At the r2SCAN level, MgIn2Te4 (I-4) shows a V/N of 36 A^3/atom.
According to PBE, monoclinic MnPt2B (C2/m) has a net magnetic moment μ of 0.0 μB per atom.
At the r2SCAN level, tetragonal MnRhP (P4/nmm) shows an E_form of -0.6 eV atom⁻¹.
According to r2SCAN, tetragonal Nb2W13Pd3In2 (P4/mmm) (treated as non-magnetic) has a bulk modulus of 233 GPa.
In experiments on SnSe (Fm-3m), the volume is 27.27 Å³/atom (diffraction). At the vdW-DF-cx level, orthorhombic SnSe (Pnma) shows a V/N of 26 A^3/atom.
According to DD-r²SCANH with spin-orbit coupling, tetragonal Th(SO4)2 (I4/m) has a difference between the lowest direct and fundamental band gaps (E_dir − E_g) in DD-r2SCANH of 0.02 eV.
At the r²SCAN+U level, CaNi(CO3)2 (R-3) shows a maximum local magnetic moment of 1.73 μB, a volume magnetization μ_0M of 0.22 T and a FM stabilisation energy against the most favourable competing order of 0.0 meV per magnetic atom.
Measurements on AlAsO4 (low-quartz type, P3121) find a bulk modulus of 36 GPa (single crystal, single-crystal X-ray diffraction in diamond-anvil cell). At the PBE level, AlAsO4 (I41md) shows a bulk modulus of 196 GPa.
According to HSE06, tetragonal MnFeSe2 (P-4m2) has a calculated direct gap E_g^dir of 2.91 eV.
At the r²SCAN+U level, tetragonal NiF4 (I4/mmm) shows a D_calc of 4.01 g/cm^3, a decomposition energy ΔE_d (compound minus competing phases) of 151 meV per atom and a Fermi-level density of states of 0.54 per eV per atom.
According to r²SCAN+D4, trigonal Ac2SeS2 (P-3m1) has a net magnetic moment μ of 0.0 μB per atom.
According to PBEsol+DMFT at 600 K with U = 4.4 eV, tetragonal Cs2CrSnCl6 (I4/mmm) (u: 4.4, double counting: following, kelvin: 600) has a proportion of states on the magnetic ions at the poorer edge of the DMFT band gap, defined as 0 if the gap is absent or set by a broad band of 67 %.
According to r²SCAN+rVV10, Hg2IBr3 (R-3) has a net magnetic moment μ of 0.0 μB per atom.
At the r²SCAN+rVV10 level, orthorhombic NaAlTe2 (Pna2_1) shows a net magnetic moment μ of 0.0 μB per atom.
At the r2SCAN level, tetragonal CaFe2Co2B4 (P-4) shows an E_form of -0.3 eV atom⁻¹.
According to r²SCAN+rVV10, tetragonal SrAl2Se4 (I-4) has a net magnetic moment μ of 0.0 μB per atom.